We ran PET-MAD-S 1.6 (machine-learned potential) on Zr2Ni (I4/mcm) (pressurized to 1.5 GPa) and found that its volume is 18 Å³ per atom. Measurements on Zr2Ni (I4/mcm) at ambient pressure find a volume of 18.47 Å³/atom (diffraction).
We ran LDA on B1 ZnO (+4.5% (001) biaxial strain) and found that its volume is 10 Å³ per atom. Measurements on unstrained ZnO (P63mc) find a volume of 11.80 Å³/atom (diffraction).
When RuO2 (Fm-3m) is calculated with PBEsol, the volume is 9 Å³ per atom. As measured, RuO2 (P42/mnm) has a volume of 10.46 Å³/atom (diffraction).
When In4GaAsSb4 (R-3m) is calculated with PET-OMAD-S (machine-learned potential), the volume is 26 Å³ per atom.
We ran PET-OMat-S (machine-learned potential) on IrPtGeSi (Pm) and found that its volume is 16 Å³ per atom.
When double perovskite Ba2YNbO6 is calculated with RPBE, the volume is 16 Å³ per atom. Measurements on Ba2YNbO6 (Fm-3m) find a volume of 14.99 Å³/atom (diffraction).
We ran PBE on KSnS2 (R-3m) (+3% [0001] uniaxial strain) and found that its volume is 27 Å³ per atom. Measurements on unstrained KSnS2 (R-3m) find a volume of 24.89 Å³/atom (diffraction).
We ran PBEsol on MgPb3Se2Te2 (P3m1) and found that its volume is 38 Å³ per atom.